{"compound": "magnetite (Fe3O4)", "space_group": "Fd-3m, cubic", "system": "manganese on the iron site (6-fold site), 1 in 12", "method": "DFT (PBEsol)", "density of states within about 0.4 eV of the Fermi energy [states/eV per atom]": 0.550, "spin polarisation near the Fermi level [%]": -49.61, "net μ_spin per cell [μB]": 13.26, "max. atomic spin moment m_s [μB]": 3.397}
{"compound": "ordered In1.5Ga0.5S3", "space_group": "R3, rhombohedral", "system": "tin on the indium site (site 3 of 3), 1 in 9", "method": "MACE-MPA-0 (machine-learned potential)", "substitution energy [eV]": 0.49}
{"compound": "SnSiGe2", "space_group": "P3m1", "system": "neutral Ge vacancy (site 6 of 6), 36-atom cell, from the pure elements", "method": "DFT (PBE)", "remark": "doubtful", "E_f [eV]": 1.08}
{"compound": "ordered HfNCl0.5Br0.5", "space_group": "R3m, rhombohedral", "system": "freestanding sheet, 2 layers", "method": "PBE+D3(BJ)", "remark": "doubtful", "electron affinity [eV]": 4.11}
{"compound": "Bi2O2Te", "space_group": "I4/mmm, tetragonal", "experiment": "a = 3.98, c = 12.7 Å (tetragonal layered)", "method": "r2SCAN meta-GGA", "lattice constant a [Å]": 3.992, "unit-cell edge length c [Å]": 12.79, "density ρ [g cm⁻³]": 9.408, "avg. NN distance r_NN [Å]": 2.564, "shortest interatomic distance [Å]": 2.345}
{"compound": "PdNiSi2", "space_group": "P21/m", "system": "(010) surface, 5.1 Å film", "method": "SevenNet-l3i5 (machine-learned potential)", "surface energy [J m-2]": 1.40}
{"compound": "PbCdSeTe", "space_group": "R3m", "method": "DFT (PBE)", "remark": "doubtful: it includes the strain energy of another functional's geometry", "enthalpy of formation [eV atom⁻¹]": -0.41}
{"compound": "Ag6InSn", "space_group": "P4/mmm", "system": "Hg substituting for In, 1 in 4", "method": "AM05", "density of states within about 0.4 eV of the Fermi energy [states/eV per atom]": 0.306}
{"compound": "ZnTe", "system": "(110) surface plane, 10.9 Å film", "experiment": "surface energy = 0.56 J/m² ((110) face, fracture energy, fracture experiments)", "method": "DFT (PBE)", "surface energy [J m-2]": 0.24}
{"compound": "In2Al3As5", "space_group": "R3m", "method": "PBE+D3(BJ)", "remark": "doubtful: it includes the strain energy of another functional's geometry", "enthalpy of formation [eV atom⁻¹]": -0.29}
{"compound": "rhombohedral Sb", "space_group": "R-3m", "system": "(0001) surface, 18.4 Å film", "experiment": "Sb (R-3m): work function = 4.7 eV", "method": "DFT (PBE)", "WF [eV]": 4.26}
{"compound": "ZrMoTe4", "space_group": "P21/m", "system": "neutral Te vacancy (site 4 of 4), 24-atom cell", "method": "DFT-LDA", "density of states within about 0.4 eV of the Fermi energy [states/eV per atom]": 0.483}
{"compound": "ordered Ta0.75Nb0.25NO", "space_group": "Cm, monoclinic", "system": "molybdenum on the tantalum site (site 1 of 3), 1 in 12", "method": "r2SCAN meta-GGA", "net μ_spin per cell [μB]": 1}
{"compound": "In5GaTe4Se2", "system": "freestanding sheet", "method": "PBE+rVV10L", "remark": "doubtful: it includes the strain energy of another functional's geometry", "mixing enthalpy ΔH_mix with respect to In5GaSe6 and In5GaTe6 in the same 2D structure [meV per atom]": 2.640}
{"compound": "ordered Al0.625In0.375P0.75As0.25", "space_group": "C2, monoclinic", "method": "DFT (PBE)", "atomic volume [Å³ per atom]": 23.4}
{"compound": "CoAl", "space_group": "Pmmn, orthorhombic", "system": "(100) surface plane, 5.4 Å film", "method": "DFT (PBE)", "surface energy [J m-2]": 1.90}
{"compound": "Pd5Pt7Zn2Al2", "space_group": "I-42m, tetragonal", "method": "DFT (PBE)", "density of states within about 0.4 eV of the Fermi energy [states/eV per atom]": 0.747}
{"compound": "NbRh", "space_group": "P4/mmm, tetragonal", "system": "molybdenum on the niobium site, 1 in 16", "method": "DFT-LDA", "density of states within about 0.4 eV of the Fermi energy [states/eV per atom]": 0.833}
{"compound": "modderite (CoAs)", "system": "(010) surface plane, 6.9 Å film", "method": "DFT (PBEsol)", "WF [eV]": 4.94}
{"compound": "ordered In0.375Ga0.125Al0.5P0.75As0.25", "space_group": "Cm, monoclinic", "method": "GFN1-xTB (tight binding)", "incompressibility [GPa]": 68}
{"compound": "LiNbO3-type MgSiO3", "experiment": "MgSiO3 (perovskite, Pnma): shear modulus = 177 GPa (298 K, Brillouin scattering); MgSiO3 (phase not stated): Young's modulus = 90 GPa (ceramic)", "method": "SevenNet-l3i5+D3(BJ) (machine-learned potential)", "G_H [GPa]": 124.5, "Hill Young's modulus E_H [GPa]": 315.2, "elastic constant C11 [GPa]": 433.6, "elastic constant C12 [GPa]": 167.4, "elastic constant C13 [GPa]": 122.0, "elastic constant C33 [GPa]": 346.2}
{"compound": "Föppl-structure LiO", "experiment": "optical gap = 3.0 eV (powder, 295 K, UV/Vis diffuse reflectance)", "method": "HSEsol", "computed widest gap in the density of states around E_F [eV]": 4.156, "computed HOMO-LUMO gap [eV]": 4.156}
{"compound": "FeSe", "space_group": "P4/nmm, tetragonal", "system": "antimony on the selenium site, 12.5% Sb", "method": "DFT (PBE)", "remark": "doubtful", "density of states within about 0.4 eV of the Fermi energy [states/eV per atom]": 0.923}
{"compound": "ordered LiGa0.5Al0.5O2", "space_group": "C2/m, monoclinic", "method": "DFT (PBE)", "static dielectric constant κ": 15.3}